[DFT (LDA)] Ni2Ta3 (space group I4/mmm), (110) surface plane, 8.9 Å thick layer: density of states within about 0.2 eV of the Fermi energy = 1.159 states/eV per atom
[PBEsol+D3] Si7CGe6 (space group R3), neutral F_{i} defect, 28 atoms/cell (remark: doubtful): total magnetic moment per cell = 0.054 Bohr magnetons, maximum spin magnetic moment on a single atom = 0.008 Bohr magnetons
[DFT-PBEsol] Al2MgB6 (space group P6/mmm): density of states within about 0.2 eV of the Fermi energy = 0.092 states/eV per atom
[DFT-PBEsol] Ti3AsSe3 (space group P6_3/m): formation enthalpy = -1.18 eV atom⁻¹
[DSH] ScVO4 (space group Cmcm), Sn substituting for V, 1 in 6: calculated largest gap near E_F = 3.225 eV, calculated energy gap between occupied and unoccupied states = 1.139 eV, total magnetic moment per cell = 1 Bohr magnetons, maximum spin magnetic moment on a single atom = 0.490 Bohr magnetons [experiment: undoped ScVO4 (I41/amd): optical gap = 3.49 eV (77 K, lowest band of the luminescence excitation spectrum)]
[vdW-DF-C09] Zr3TiS4Se4 (space group Cm) (remark: doubtful: it includes the strain energy of another functional's geometry): formation enthalpy = -1.54 eV atom⁻¹
[DFT-HSE06] Mg4Pt2PdAg (space group R-3m), (11-20) surface, 4.5 Å film (remark: doubtful): density of states within about 0.2 eV of the Fermi energy = 0.302 states/eV per atom
[DFT-HSE06] Mg2SiO4 (space group P-3m1), Cu_{Si} defect, 1 of 6 replaced: lattice parameter along the a axis = 5.955 Å, unit-cell edge length c = 4.807 Å, mean dopant–neighbour distance over the 4 closest atoms = 1.827 Å, relative variation of the volume per atom = 0.957 %